Computed values

Au5Sn in R32, Fe substituting for Au (next to 9 Au and 3 Sn), 1 in 20
functional: AM05
DOS within ~0.4 eV of E$_F$: 0.405 states/eV per atom
degree of spin polarisation around E$_F$: -34.09 %
net spin magnetic moment per cell: 3.355 μ_B
largest single-site spin moment (m$_{max}$): 2.998 μ_B

Hf$_3$MnIr$_2$(110) slab in #123, 4.6 Å thick film
functional: PET-OMat-S (machine-learned potential)
specific surface energy: 1.67 J m⁻²

MgSc4C2S in P-6m2
functional: r²SCAN+D3(BJ)
formation energy per atom: -1.06 eV/atom

Ti$_5$Se$_8$ in #12, S$_{\mathrm{Se}}$ (site 3 of 3), 1 of 16 replaced
functional: r²SCAN
substitution energy E$_{sub}$: -0.43 eV

scheelite CaWO$_4$, Bi$_{\mathrm{Ca}}$, x_Bi = 25%
functional: GGA-PBEsol
net spin magnetic moment per cell: 1 μ_B
largest single-site spin moment (m$_{max}$): 0.164 μ_B

Fr$_2$NaInF$_6$(110) slab in #225, 12.7 Å thick film
functional: GGA-PBEsol
theoretical energy band gap: 4.80 eV

Na2CdTiO4 in I-4, P substituting for O, 1 in 16
functional: GGA-PBEsol
net spin magnetic moment per cell: 1 μ_B
largest single-site spin moment (m$_{max}$): 0.454 μ_B

MgPtSi in #62
functional: r²SCAN
lattice parameter a: 6.529 angstrom
unit-cell parameter b: 4.082 angstrom
c-axis length: 7.204 angstrom
expt.: a = 6.532, b = 4.101, c = 7.175 Å (orthorhombic TiNiSi-type, 300 K, Pnma setting, powder XRD, on the paper's own axes)

LaNiBN in P4/nmm, (100) surface, 3.7 Å film
functional: r²SCAN
specific surface energy: 1.56 J m⁻²

LaPtAl(001) slab in #62, 3.9 Å thick film
functional: r²SCAN
DOS within ~0.2 eV of E$_F$: 0.749 states/eV per atom

Sc$_2$VInN in #123
functional: r²SCAN
DOS within ~0.4 eV of E$_F$: 0.539 states/eV per atom
degree of spin polarisation around E$_F$: 15.99 %
largest single-site spin moment (m$_{max}$): 1.657 μ_B

bcc Fe in #229, Ta$_{\mathrm{Fe}}$, x_Ta = 3.12%
functional: GGA-PBEsol
DOS within ~0.4 eV of E$_F$: 0.891 states/eV per atom
degree of spin polarisation around E$_F$: 30.45 %
net spin magnetic moment per cell: 65.04 μ_B
largest single-site spin moment (m$_{max}$): 2.281 μ_B